Calculated properties

compound, space group, method, Eg (HSE06) [eV], observed
triclinic TlMnCrO4, P1, hybrid DFT (HSE06), 1.65, -
K3FeO4, Pnma, hybrid DFT (HSE06), 1.81, -
tetragonal GdCrO4, I4_1/a, hybrid DFT (HSE06), 1.89, -
hexagonal SrFeO3, P6_3/mmc, hybrid DFT (HSE06), 1.30, "SrFeO3 (Pm-3m): band gap 0.0 eV (film, ellipsometry)"
Ba2AgWO6, I4/mmm, hybrid DFT (HSE06), 0.66, -
CoOsSbO6, P42nm, hybrid DFT (HSE06), 0.70, -
Eu2IF3, P-3m1, hybrid DFT (HSE06), 3.55, -
cubic NaNiH3, Pm-3m, hybrid DFT (HSE06), 2.17, -
monoclinic Fe4O5(OH)3, Pm, hybrid DFT (HSE06), 0.82, -
orthorhombic CrVTe2I, Pnma, hybrid DFT (HSE06), 0.70, -
orthorhombic TlU2O6, Cmme, hybrid DFT (HSE06), 2.83, -
Ni2Mn3Ti3O12, R3, hybrid DFT (HSE06), 2.40, -
orthorhombic CsFeSnS3, Fmm2, hybrid DFT (HSE06), 1.08, -
monoclinic Cr3O5, C2/c, hybrid DFT (HSE06), 0.07, -
rhombohedral CsZn4SbAs2, R-3m, hybrid DFT (HSE06), 0.30, -
monoclinic MnAs2S4, C2/c, hybrid DFT (HSE06), 2.24, -
Li2SrEuF6, Fm-3m, hybrid DFT (HSE06), 3.88, -
RbFe2Cl6, Fm-3m, hybrid DFT (HSE06), 1.52, -
triclinic Mn3O5, P-1, hybrid DFT (HSE06), 2.73, -
orthorhombic HgVCl3, Cmcm, hybrid DFT (HSE06), 1.01, -
tetragonal Sr3CrIr2O9, P4/mmm, hybrid DFT (HSE06), 0.00, -
cubic KBaCrF6, F-43m, hybrid DFT (HSE06), 6.08, -
NiReO4, P21/c, hybrid DFT (HSE06), 0.00, -
tetragonal Ba2CuReO6, I4mm, hybrid DFT (HSE06), 1.27, -